Calculated properties

MgGa6Al in P4/mmm, at 7.5 GPa
functional: r²SCAN+rVV10
volume: 15.7 Å3/atom

alpha-alane (aluminium hydride), P = 5 GPa
functional: DFT-LDA
volume: 7.0 Å3/atom
expt.: AlH3 (Pnnm) at ambient pressure: volume 9.52 Å³/atom (293 K, diffraction)

HfSSe in P63mc
functional: rev-vdW-DF2
volume: 23.4 Å3/atom

Ba2P2O7 in C2/m
functional: MACE-MPA-0 (machine-learned potential)
volume: 17.3 Å3/atom
expt.: Ba2P2O7 (Pnma): volume 16.36 Å³/atom (296 K, diffraction)

TaOsP in Pnma
functional: PET-MAD-S 1.6 (machine-learned potential)
volume: 14.3 Å3/atom

Cu3Ni6Ru4Co2 in No. 12
functional: PET-OMat-S (machine-learned potential)
volume: 11.8 Å3/atom

Ta3W13 in Amm2, at 10 GPa
functional: EAM (force field)
volume: 15.6 Å3/atom

Ni9CrSc2 in No. 123
functional: PET-OMat-S (machine-learned potential)
volume: 12.1 Å3/atom

CsCl-type RuTi
functional: SCAN+rVV10
volume: 14.3 Å3/atom
expt.: volume 14.42 Å³/atom (diffraction)

Al2Co3 in No. 123
functional: DFT (PBEsol)
volume: 11.1 Å3/atom

Cd3IrTa4 in No. 47
functional: DFT (PBEsol)
volume: 17.4 Å3/atom

Cd5Zn2S6Se in R3m, -3% uniaxial strain along [0001]
functional: DFT (PBEsol)
volume: 23.4 Å3/atom

V5CoSi2 in P-4m2
functional: MS0
volume: 12.3 Å3/atom

Ni3Ta in No. 221
functional: MS2
volume: 11.9 Å3/atom
expt.: Ni3Ta (Pmmn): volume 12.34 Å³/atom (diffraction)

In4AuNi3Sr4 in No. 6
functional: MACE-MPA-0 (machine-learned potential)
volume: 24.8 Å3/atom

Ca2GeAs2 in Cmc21
functional: DFT (r2SCAN)
volume: 24.4 Å3/atom